First-principles data

crystal & space group & system & theory & remark & calculated E_gap [eV] & expt. \\
\hline
Cd2AsI & P3m1 & - & r2SCAN & - & 0.15 & - \\
ZrAl₂MgO₆ & R32, #155 & - & HSEsol & - & 5.33 & - \\
SnSiO4 & P21 & +0.5% biaxial strain in the (010) plane & HSE06@PBE & - & 4.21 & - \\
hexagonal yttrium(III) oxide & P3̄m1, #164 & - & PBE & - & 4.15 & Y2O3 (bixbyite, Ia-3): band gap 5.5 eV \\
ordered GeS₀.₅Te₀.₅ & Pm, #6 & - & PBE & doubtful: so small a gap may close between the k-points & 0.04 & - \\
TaNb7N8 & Pmm2 & - & r2SCAN & - & 0.00 & - \\
scandium(III) chloride & R3̄, #148 & - & GW (G0W0@PBE) & - & 6.48 & - \\
GaMg₂AgSe₄ & Pmn2₁, #31 & +3.6% biaxial strain in the (010) plane, other dimensions held & HSE06@PBE & - & 2.18 & - \\
Al₂Ag₂Co & R3̄m, #166 & spins alternating (0001) planes & WC & - & 0.00 & - \\
AlBP₂ & Pm, #6 & +1% uniaxial strain along [001] & PBE0@PBE & - & 1.95 & - \\
Ga₄NP₂Sb & P4̄m2, #115 & - & PBE & - & 0.00 & - \\
AlTlSSe & R3m, #160 & +2.25% biaxial strain in the (0001) plane, other dimensions held & optB88-vdW & doubtful: so small a gap may close between the k-points & 0.07 & - \\